Computed values

iron diantimonide (space group Pnnm) by r2SCAN meta-GGA (remark: without LO-TO splitting) → maximum zone-center phonon frequency (no LO-TO splitting) 288 cm^-1; vs lab value: highest zone-centre phonon = 269 cm⁻¹ (orthorhombic Pnnm, single crystal, 295 K, polarized infrared reflectance)
intermetallic V<sub>2</sub>Os (space group P-3m1) by r2SCAN meta-GGA (remark: without LO-TO splitting) → maximum zone-center phonon frequency (no LO-TO splitting) 304 cm^-1